wolframite-type NiMoO4 (space group P2/c)
functional: r²SCAN+U
magnetic moment: 0.0 μB per atom

MgWF6 (space group R-3, rhombohedral)
functional: r²SCAN+U
magnetic moment: 0.2 μB per atom

Rb3Ti2Br9 (space group Cmc2_1, orthorhombic)
functional: r²SCAN+U+rVV10
magnetic moment: 0.1 μB per atom

double perovskite cesium sodium iron chloride
functional: r²SCAN+U+rVV10
magnetic moment: 0.0 μB per atom

La2TiVO6 (space group P2_1/c, monoclinic)
functional: r²SCAN+U
magnetic moment: 0.0 μB per atom

tolbachite (cupric chloride)
functional: r²SCAN+rVV10
magnetic moment: 0.0 μB per atom

ScSnMoO6 (space group P4_2nm, tetragonal)
functional: r²SCAN+U
magnetic moment: 0.0 μB per atom

SrCoF5 (space group C2/c)
functional: r²SCAN+U
magnetic moment: 0.0 μB per atom

rutile chromium dioxide (space group P4_2/mnm, tetragonal)
functional: DFT-r2SCAN
magnetic moment: 0.7 μB per atom
measured: saturation moment per atom = 0.67 μB (approximate)

Li8TaO6 (space group P-1, triclinic)
functional: DFT-r2SCAN
magnetic moment: 0.0 μB per atom

RuC4O4F6 (space group P-1, triclinic)
functional: r²SCAN+rVV10
magnetic moment: 0.1 μB per atom

AgZnCr4Se8 (space group F-43m, cubic)
functional: DFT-r2SCAN
magnetic moment: 0.8 μB per atom

Gd5Y11O24 (space group P1, triclinic)
functional: DFT-r2SCAN
magnetic moment: 0.2 μB per atom

bilayer strontium ruthenate (Sr3Ru2O7) (space group Ccce, orthorhombic)
functional: DFT-r2SCAN
magnetic moment: 0.3 μB per atom

La3Fe2O10 (space group C2/m, monoclinic)
functional: r²SCAN+U
magnetic moment: 0.5 μB per atom

cubic cobalt diselenide
functional: DFT-r2SCAN
magnetic moment: 0.3 μB per atom

SrV6O11 (space group Cc, monoclinic)
functional: r²SCAN+U
magnetic moment: 0.3 μB per atom

Sr4Ru4O11 (space group P1, triclinic)
functional: DFT-r2SCAN
magnetic moment: 0.4 μB per atom

SrNi2(PO4)2 (space group P-1)
functional: r²SCAN+U
magnetic moment: 0.0 μB per atom

sodium iron phosphate (NaFePO4) (space group Pnma, orthorhombic)
functional: r²SCAN+U
magnetic moment: 0.0 μB per atom

CoFeCrO4 (space group Imma, orthorhombic)
functional: r²SCAN+U
magnetic moment: 0.1 μB per atom
measured: CoFeCrO4 (spinel, Fd-3m): saturation moment per atom = 0.143 μB (4 K)

elpasolite K2NaCrF6
functional: r²SCAN+U
magnetic moment: 0.3 μB per atom

szomolnokite (FeSO4·H2O) (space group C2/c)
functional: r²SCAN+U
magnetic moment: 0.0 μB per atom

CaMo2O4 (space group Pmmn, orthorhombic)
functional: r²SCAN+U
magnetic moment: 0.0 μB per atom

GdTiO3 (space group Pnma)
functional: r²SCAN+U
magnetic moment: 1.2 μB per atom
measured: saturation moment per atom = 1.216 μB (single crystal, 5 K, vibrating-sample magnetometry at 9 T)

Ce3MgAlS7 (space group P6_3, hexagonal)
functional: DFT-r2SCAN
magnetic moment: 0.2 μB per atom

MnFe4SiB2 (space group I4/mcm, tetragonal)
functional: DFT-r2SCAN
magnetic moment: 1.4 μB per atom
measured: MnFe4SiB2 (alloy, tetragonal Cr5B3 type, I4/mcm): saturation moment per atom = 1.065 μB (5 K, SQUID magnetometry)

FeVSe4 (space group Cm, monoclinic)
functional: r²SCAN+rVV10
magnetic moment: 0.1 μB per atom

CoCr2Se4 (space group C2/m, monoclinic)
functional: DFT-r2SCAN
magnetic moment: 0.0 μB per atom

AgAu2O4 (space group I4_1/a, tetragonal)
functional: DFT-r2SCAN
magnetic moment: 0.1 μB per atom

BaCe2ZnS5 (space group I4/mcm, tetragonal)
functional: DFT-r2SCAN
magnetic moment: 0.2 μB per atom

Eu2MgH6 (space group P-3m1, trigonal)
functional: DFT-r2SCAN
magnetic moment: 1.6 μB per atom